{"formula": "Ni₂In₃", "sg": "P3̄m1", "xc": "GGA-PBEsol", "lattice constant a [Å]": 4.352, "lattice constant c [Å]": 5.285, "density [g/cm³]": 8.849, "mean distance to the nearest neighbour [Å]": 2.617, "observed": "a = 4.387, c = 5.295 Å (δ', D5_13)"}
{"formula": "HgPNI2", "sg": "Amm2", "xc": "rev-vdW-DF2", "lattice constant a [Å]": 4.017, "lattice constant c [Å]": 7.122, "density [g/cm³]": 5.197, "mean distance to the nearest neighbour [Å]": 2.245}
{"formula": "Tb₂Cu₉Mn₃P₇", "sg": "Pm", "xc": "GGA-PBE", "lattice constant a [Å]": 9.525, "lattice constant b [Å]": 3.782, "lattice constant c [Å]": 9.539, "β of the conventional cell [°]": 119.9}
{"formula": "Li2Ni3NbO8", "sg": "P63mc", "case": "-4.5% biaxial strain in the (0001) plane", "xc": "GGA-PBE", "lattice constant a [Å]": 5.558, "lattice constant c [Å]": 9.930, "density [g/cm³]": 5.136, "mean distance to the nearest neighbour [Å]": 1.856, "shortest distance from Ni to its first shell of neighbours [Å]": 1.845, "longest distance from Ni to its first shell of neighbours [Å]": 2.025}
{"formula": "LiScS2", "sg": "P3m1", "case": "+2% biaxial strain in the (0001) plane", "xc": "PBE+D3(BJ)", "lattice constant a [Å]": 4.005, "lattice constant c [Å]": 17.86, "density [g/cm³]": 2.329, "mean distance to the nearest neighbour [Å]": 2.403, "shortest distance from Sc to its first shell of neighbours [Å]": 2.308, "longest distance from Sc to its first shell of neighbours [Å]": 2.810}
{"formula": "Pb2ZrTiO6", "sg": "I4mm", "xc": "r²SCAN", "lattice constant a [Å]": 5.693, "lattice constant c [Å]": 8.370, "density [g/cm³]": 7.951, "mean distance to the nearest neighbour [Å]": 2.054}
{"formula": "Pt₃Cu₂Hg₃", "sg": "P4mm", "xc": "GGA-PBEsol", "lattice constant a [Å]": 4.059, "lattice constant c [Å]": 7.876, "density [g/cm³]": 16.82, "mean distance to the nearest neighbour [Å]": 2.720, "shortest distance from Hg to its first shell of neighbours [Å]": 2.804, "longest distance from Hg to its first shell of neighbours [Å]": 3.132}
{"formula": "Fe₂CoNi", "sg": "P6̄m2", "case": "+2% (112̄0) biaxial strain", "xc": "GGA-PBEsol", "lattice constant a [Å]": 2.480, "lattice constant c [Å]": 8.276, "density [g/cm³]": 8.798, "mean distance to the nearest neighbour [Å]": 2.413, "shortest distance from Fe to its first shell of neighbours [Å]": 2.413, "longest distance from Fe to its first shell of neighbours [Å]": 2.532}
{"formula": "In₃Ga₃Al₂N₈", "sg": "Cm", "case": "+1.5% (100) biaxial strain", "xc": "GGA-PBE", "lattice constant a [Å]": 22.36, "lattice constant b [Å]": 3.369, "lattice constant c [Å]": 5.852, "density [g/cm³]": 5.616, "mean distance to the nearest neighbour [Å]": 1.987, "shortest distance from N to its first shell of neighbours [Å]": 1.876}
{"formula": "TlI", "case": "2D slab", "xc": "r²SCAN", "lattice constant a [Å]": 4.963, "mean distance to the nearest neighbour [Å]": 3.292, "height between the outermost atoms [Å]": 3.475}
{"formula": "HfNb4N5", "sg": "I4/mmm", "xc": "GGA-PBE", "lattice constant a [Å]": 3.123, "lattice constant c [Å]": 22.61, "density [g/cm³]": 9.340, "mean distance to the nearest neighbour [Å]": 2.205, "shortest distance from Nb to its first shell of neighbours [Å]": 2.208, "longest distance from Nb to its first shell of neighbours [Å]": 2.418}
{"formula": "Pd₃As", "sg": "I4̄", "xc": "r²SCAN", "lattice constant a [Å]": 10.07, "lattice constant c [Å]": 4.843, "density [g/cm³]": 10.65, "mean distance to the nearest neighbour [Å]": 2.496, "shortest distance from As to its first shell of neighbours [Å]": 2.472, "longest distance from As to its first shell of neighbours [Å]": 2.691, "observed": "a = 9.974, c = 4.822 Å (Fe3P type, powder X-ray diffraction), density = 10.91 g/cm³ (Fe3P type, X-ray density)"}
{"formula": "W2Mo2S7Se", "sg": "Pm", "xc": "r²SCAN+D3(BJ)", "lattice constant a [Å]": 5.516, "lattice constant b [Å]": 3.185, "lattice constant c [Å]": 12.46, "density [g/cm³]": 6.543, "mean distance to the nearest neighbour [Å]": 2.410, "β of the conventional cell [°]": 90.03}
{"formula": "La₂TiScO₆", "sg": "P4/mmm", "xc": "LDA", "lattice constant a [Å]": 3.938, "lattice constant c [Å]": 7.867, "density [g/cm³]": 6.350, "mean distance to the nearest neighbour [Å]": 2.114}
{"formula": "cubic BaZrO₃", "sg": "Pm3̄m", "case": "pressurized to 4.5 GPa", "xc": "GGA-PBE", "lattice constant a [Å]": 4.189, "density [g/cm³]": 6.249, "mean distance to the nearest neighbour [Å]": 2.268, "shortest distance from Ba to its first shell of neighbours [Å]": 2.962, "longest distance from Ba to its first shell of neighbours [Å]": 2.962, "change in volume [%]": -2.782, "observed": "BaZrO3 (cubic, Pm-3m) at ambient pressure: a = 4.185 Å, density = 6.26 g/cm³ (theoretical (X-ray) density)"}
{"formula": "Mo2S3Se", "sg": "P3m1", "case": "-3% uniaxial strain along [0001]", "xc": "PBE+D3(BJ)", "lattice constant a [Å]": 3.185, "lattice constant c [Å]": 11.86, "density [g/cm³]": 5.849, "mean distance to the nearest neighbour [Å]": 2.418, "shortest distance from Mo to its first shell of neighbours [Å]": 2.394, "longest distance from Mo to its first shell of neighbours [Å]": 2.515}
{"formula": "Fe₅Ni", "sg": "Cmmm", "case": "pressurized to 7.5 GPa", "xc": "GGA-PBEsol", "lattice constant a [Å]": 2.831, "lattice constant b [Å]": 11.70, "lattice constant c [Å]": 3.911, "density [g/cm³]": 8.667, "mean distance to the nearest neighbour [Å]": 2.401, "mean distance from the Fe site to its 14 nearest neighbours [Å]": 2.571}
{"formula": "HfZr₃N₄", "sg": "C2/m", "xc": "GGA-PBEsol", "lattice constant a [Å]": 14.00, "lattice constant b [Å]": 3.204, "lattice constant c [Å]": 10.65, "density [g/cm³]": 9.018, "mean distance to the nearest neighbour [Å]": 2.252, "β of the conventional cell [°]": 128.4}
{"formula": "Ir₃Ni₅Ge₂Si₆", "sg": "Pm", "case": "+2% (001) biaxial strain", "xc": "GGA-PBE", "lattice constant a [Å]": 5.396, "lattice constant b [Å]": 3.551, "lattice constant c [Å]": 11.56, "density [g/cm³]": 8.872, "mean distance to the nearest neighbour [Å]": 2.355, "shortest distance from Ni to its first shell of neighbours [Å]": 2.287}
{"formula": "Ge3SiO8", "sg": "P2", "case": "-2.25% biaxial strain in the (100) plane", "xc": "GGA-PBEsol", "lattice constant a [Å]": 4.346, "lattice constant b [Å]": 5.154, "lattice constant c [Å]": 4.612, "density [g/cm³]": 6.012, "mean distance to the nearest neighbour [Å]": 1.809, "shortest distance from Si to its first shell of neighbours [Å]": 1.765}
{"formula": "Cr₃CBi", "sg": "Cmcm", "xc": "GGA-PBE", "lattice constant a [Å]": 3.073, "lattice constant b [Å]": 12.28, "lattice constant c [Å]": 7.652}
{"formula": "TaNbC₂", "sg": "P6̄", "case": "+0.75% strain applied along the [0001] axis", "xc": "GGA-PBE", "lattice constant a [Å]": 5.283, "lattice constant c [Å]": 6.067, "density [g/cm³]": 10.12, "mean distance to the nearest neighbour [Å]": 2.169, "shortest distance from Ta to its first shell of neighbours [Å]": 2.148, "longest distance from Ta to its first shell of neighbours [Å]": 2.207}
{"formula": "CuO₂", "sg": "Fd3̄m", "xc": "GGA-PBE", "lattice constant a [Å]": 8.277, "density [g/cm³]": 4.477, "mean distance to the nearest neighbour [Å]": 1.946, "shortest distance from Cu to its first shell of neighbours [Å]": 1.946, "longest distance from Cu to its first shell of neighbours [Å]": 1.946}
{"formula": "delafossite PtCoO₂", "xc": "GGA-PBEsol", "lattice constant a [Å]": 2.807, "lattice constant c [Å]": 17.73, "density [g/cm³]": 11.77, "mean distance to the nearest neighbour [Å]": 1.912, "shortest distance from Co to its first shell of neighbours [Å]": 1.887, "longest distance from Co to its first shell of neighbours [Å]": 1.887, "observed": "a = 2.82, c = 17.8 Å (delafossite)"}
{"formula": "Ti₁₀CuSn₆", "sg": "P3̄1m", "xc": "GGA-PBEsol", "lattice constant a [Å]": 8.051, "lattice constant c [Å]": 5.451, "density [g/cm³]": 6.807, "mean distance to the nearest neighbour [Å]": 2.654, "shortest distance from Sn to its first shell of neighbours [Å]": 2.748, "longest distance from Sn to its first shell of neighbours [Å]": 3.381}
{"formula": "RuFeS4", "sg": "P2/m", "case": "+1% biaxial strain in the (010) plane", "xc": "GGA-PBEsol", "lattice constant a [Å]": 4.500, "lattice constant b [Å]": 3.432, "lattice constant c [Å]": 5.532, "density [g/cm³]": 5.541, "mean distance to the nearest neighbour [Å]": 2.250, "shortest distance from Fe to its first shell of neighbours [Å]": 2.229}
{"formula": "GeSi₂N₄", "sg": "P2₁/m", "case": "-1% (001) biaxial strain", "xc": "GGA-PBE", "lattice constant a [Å]": 7.715, "lattice constant b [Å]": 2.956, "lattice constant c [Å]": 7.849, "density [g/cm³]": 3.931, "mean distance to the nearest neighbour [Å]": 1.753, "shortest distance from Ge to its first shell of neighbours [Å]": 1.825}
{"formula": "Al₅P₂As₃", "sg": "R3m", "case": "-1% (0001) biaxial strain", "xc": "GGA-PBE", "lattice constant a [Å]": 3.948, "lattice constant c [Å]": 49.10, "density [g/cm³]": 3.170, "mean distance to the nearest neighbour [Å]": 2.412, "shortest distance from As to its first shell of neighbours [Å]": 2.442, "longest distance from As to its first shell of neighbours [Å]": 2.477}
{"formula": "VO2(B)", "sg": "C2/m", "case": "+1.6% biaxial strain in the (001) plane", "xc": "GGA-PBE", "lattice constant a [Å]": 12.19, "lattice constant b [Å]": 3.773, "lattice constant c [Å]": 6.350, "density [g/cm³]": 3.953, "mean distance to the nearest neighbour [Å]": 1.823, "shortest distance from O to its first shell of neighbours [Å]": 1.711, "observed": "VO2 (C2/m): a = 12.093, b = 3.702, c = 6.433 Å (on the paper's own axes); unstrained VO2 (VO2(B), C2/m): density = 4.05 g/cm³"}
{"formula": "EuFe₆In₆", "sg": "Immm", "xc": "PBE+U", "lattice constant a [Å]": 5.345, "lattice constant b [Å]": 9.260, "lattice constant c [Å]": 9.373}
{"formula": "Cd4Se3Te", "sg": "P3m1", "xc": "GGA-PBEsol", "lattice constant a [Å]": 4.366, "lattice constant c [Å]": 14.26, "density [g/cm³]": 5.744, "mean distance to the nearest neighbour [Å]": 2.650}
{"formula": "RuPdGe₂", "sg": "P2₁", "case": "-1.2% (001) biaxial strain", "xc": "GGA-PBE", "lattice constant a [Å]": 4.832, "lattice constant b [Å]": 4.884, "lattice constant c [Å]": 5.103, "density [g/cm³]": 9.731, "mean distance to the nearest neighbour [Å]": 2.496, "shortest distance from Pd to its first shell of neighbours [Å]": 2.513}